Calculated properties

Q: What does DFT-r2SCAN give for cubic SrTiO3 (Pm-3m) (remark: doubtful)?
A: The reciprocal of the direction-averaged inverse hole effective mass is 1.156 m₀.

Q: What does DFT-PBEsol give for vacancy-ordered double perovskite cesium hexaiodotellurate(IV) (+2% axial strain along [111] at fixed cross-section) (remark: without LO-TO splitting)?
A: The maximum zone-center phonon frequency (no LO-TO splitting) is 162 cm-1.

Q: What does PW91 give for Hf2KLaO6 (P4/mmm) (under an applied pressure of 6 GPa)?
A: The mean atomic volume is 13.7 Å3/atom.

Task: estimate the PBE+U result for BiNa4O6V (C2/c).
Answer: mean atomic volume 12.7 Å3/atom

Q: What does PBE+D3(BJ) give for BrClN2Ti2 (Pmm2) (biaxially strained by -1.5% in the (001) plane)?
A: The cell length a is 3.248 Å, the b-axis lattice constant is 3.870 Å, the length of lattice vector c is 8.103 Å, the calculated density is 3.898 g/cc, the avg. NN distance rNN is 2.155 Å and the distance from nitrogen to the closest atom in its first coordination shell is 1.977 Å.

Task: estimate the r²SCAN+rVV10 result for SnGeO2 (P4mm).
Answer: computed minimum direct band gap 2.037 eV

Q: What does PET-MAD-S 1.6 (machine-learned potential) give for TiWO5 (Cc)?
A: The mean atomic volume is 11.4 Å3/atom.

Q: What does DFT-PBE give for 10H-zinc monosulfide (P63mc) (biaxially strained by +3% in the (10-10) plane, cell otherwise fixed)?
A: The computed minimum direct band gap is 1.684 eV.
Experiment gives unstrained ZnS (sphalerite, F-43m) a band gap of 3.67 eV.

Task: estimate the DFT (LDA) result for rock salt yttrium monobismuthide (Fm-3m).
Answer: computed Eg 0.00 eV
Measurements on it find a band gap of 0 eV (metallic, no gap).

Q: What does DFT (LDA) give for an ultrathin sheet of AuHO2 (uniaxial strain of +0.75% parallel to the shortest primitive vector) (remark: doubtful)?
A: The electron affinity χ is 4.99 eV.

Q: What does DFT (LDA) give for Si2N2O (Cmc21)?
A: The maximum first-shell bond length around silicon is 1.726 Å.

Q: What does DFT-PBE give for CaO6PbTi2 (Imm2)?
A: The me* is 1.10 m₀.

Q: What does DFT-r2SCAN give for AgAl3Cu2 (Fmm2) (biaxially strained by +0.8% in the (001) plane)?
A: The cell length a is 4.764 Å, the b-axis lattice constant is 8.969 Å, the length of lattice vector c is 8.337 Å, the calculated density is 5.890 g/cc, the avg. NN distance rNN is 2.511 Å and the distance from copper to the closest atom in its first coordination shell is 2.382 Å.

Q: What does PET-OMat-S (machine-learned potential) give for InMnNiPt (F-43m)?
A: The mean atomic volume is 15.4 Å3/atom.

Q: What does DFT-PBE give for hcp Co (P63/mmc) (+2% biaxial strain in the (0001) plane, other dimensions held)?
A: The N(E) within ~0.2 eV of EF is 0.857 states/eV per atom, the spin polarization near the Fermi level is -63.12 % and the maximum spin magnetic moment on a single atom is 1.689 μB.
When unstrained Co (P63/mmc) is measured, the ordered moment is 1.71 μB (powder, for Co).

Q: What does DFT-PBE give for WTiCGe (R3m) (on the lattice of WTiCSi)?
A: The N(E) within ~0.2 eV of EF is 0.633 states/eV per atom and the mean magnitude of the group velocity on the Fermi surface is 4.392 10⁵ m/s.